Calculated properties

Ba2ZnO3 (C2/c) | HSE | ΔHf: -2.28 eV/atom
Ag1 La1 Y1 Zn1(110) surface (F-43m), 7.7 Å thin film | r2SCAN+SOC | electronic DOS in a window of about ±0.2 eV centered on the Fermi energy: 1.006 states/eV per atom
YZn2Sn2 (Cmcm) | GGA-PBEsol | lattice parameter a: 4.321 Å | unit-cell edge length b: 22.02 Å | lattice constant c: 4.321 Å | density ρ: 7.383 g/cm^3 | average nearest-neighbor distance: 2.830 Å | shortest interatomic distance: 2.563 Å
Ti3C2Si (P63/mmc), Pd substituting for Si, 1 in 8 | HISS | electronic DOS in a window of about ±0.4 eV centered on the Fermi energy: 0.241 states/eV per atom
VW2Ge3Si3 (I4mm), (110) surface, 4.6 Å film | GAM | E_vac − EF: 4.30 eV
Bi1 Mg5, slab cut parallel to the (10-10) plane, thickness ≈ 8 Å, indexed as {11-20} in the underlying hexagonal cell, In substituted for the outermost Mg | MGGAC | E_vac − EF: 3.93 eV
Ag6 Cu1(11-20) surface (R-3), 7.5 Å thin film | r2SCAN+rVV10 | surface energy: 1.40 J/m^2
Pt2Cu5Ge (Pbam) | HSE (remark: doubtful: it includes the strain energy of another functional's geometry) | ΔHf: -0.25 eV/atom
As1 Ge1 Ru2 Sr1 (I4mm), neutral V_Sr defect, 25-atom simulation cell | r2SCAN+SOC | electronic DOS in a window of about ±0.4 eV centered on the Fermi energy: 0.517 states/eV per atom
PuOCl (P4/nmm) | r²SCAN (remark: doubtful) | electronic DOS in a window of about ±0.4 eV centered on the Fermi energy: 0.809 states/eV per atom | electron spin polarization in an energy window around EF: 100 %
Ca2 Ge1 Si1 Zn2 (P-6m2), neutral V_Ge defect, 24-atom simulation cell | rMS-RPBEl | electronic DOS in a window of about ±0.4 eV centered on the Fermi energy: 0.332 states/eV per atom
La3BiO7 (Cmcm), Ca substituting for La (7-fold site), 1 in 12 | r²SCAN | ΔE_sub: 3.71 eV
Hf2 N1 Ni1 Zn1 (P4/nmm) | r²SCAN | ΔHf: -0.93 eV/atom
Ca1 La1 P1 Te1 (R3m), neutral V_La defect, 28-atom simulation cell | HSE | calculated maximum gap around the Fermi energy: 0.705 eV | calculated E_LUMO − E_HOMO: 0.094 eV
Ba3 Ge2 Si2 (Immm), Ga_Si defect, substitution level 1/10 | GGA-PBEsol | electronic DOS in a window of about ±0.4 eV centered on the Fermi energy: 0.545 states/eV per atom
Al4 In1 P1 Sb4(100) surface (I-4), 19.2 Å thin film | GGA-PBEsol | surface energy: 0.90 J/m^2
vanadyl dibromide (Immm), freestanding sheet, 1-layer-thick film | rVV10 | energy of cleavage: 0.33 J/m^2
Co12 Nb1 Ta1 Ti2 (P4/mmm), Mo_Ti defect, substitution level 1/4 | r²SCAN | ΔE_sub: 0.83 eV
Li2 N2 Ti1 (P-3m1), neutral V_Ti defect, 45-atom supercell, referenced to the pure elements | optB88-vdW (remark: doubtful: it includes the strain energy of another functional's geometry) | ΔEf: 10.53 eV
MnP-type zirconium monotelluride(110) surface, 5.0 Å thin film | r²SCAN | surface energy: 0.97 J/m^2
Ga2 S5 Se3 Zr4 (Cm) | BLYP | electronic DOS in a window of about ±0.4 eV centered on the Fermi energy: 0.339 states/eV per atom
Pt1 Te5(100) surface (Cmmm), 4.1 Å thin film | r²SCAN | average nearest-neighbor distance: 2.716 Å | slab thickness between the outermost nuclei: 1.873 Å | shortest interatomic distance: 2.540 Å
TiRh4Al5 (P4/mmm), (110) surface, 4.2 Å film | r2SCAN+SOC | calculated energy gap: 0.00 eV
SrTe (P63/mmc), (10-10) surface, 8.0 Å film | r²SCAN | electron affinity χ: 2.89 eV [measured: SrTe (Fm-3m): electron affinity = 2.4 eV (temperature dependence of conductivity and thermionic emission)]
Bi2 Ca3 Pd4 (C2/m) | GGA-PBEsol | bulk modulus K: 62 GPa
Pd1 Ta1 Te5 (Cmcm), freestanding sheet, 1-layer-thick film | rev-vdW-DF2 | E_vac − EF: 4.93 eV
Br5 Cs2 Ni1(100) surface (I4mm), 7.5 Å thin film | r²SCAN | electron affinity χ: 5.57 eV
CaCu2GeSe4 (I-42m), (100) surface, 9.1 Å film | r²SCAN | VBM depth below vacuum: 4.90 eV
Al2 As3 Ga3 N3 Sb1(10-10) surface (P31m), 10.3 Å thin film | HSEsol (remark: doubtful: the cells may differ in a second way, such as a distortion that only some of them made, so their differences needn't come from the stated change) | calculated energy gap: 1.15 eV
wolframite-type nickel(II) molybdate, Li_Ni defect, 25% Li-doped | TASK (remark: not the ground state) | calculated maximum gap around the Fermi energy: 1.282 eV | calculated E_LUMO − E_HOMO: 0.000 eV [measured: undoped NiMoO4 (P2/c): band gap = 1.7 eV (polycrystal, 295 K, optical reflectance edge)]
BeCd2ZnS4 (R3m), (11-20) surface, 7.7 Å film | HSE | VBM depth below vacuum: 6.70 eV
dimagnesium silicide (Pnma), Al_Si defect, substitution level 1/16 | GGA-PBEsol | electronic DOS in a window of about ±0.4 eV centered on the Fermi energy: 0.264 states/eV per atom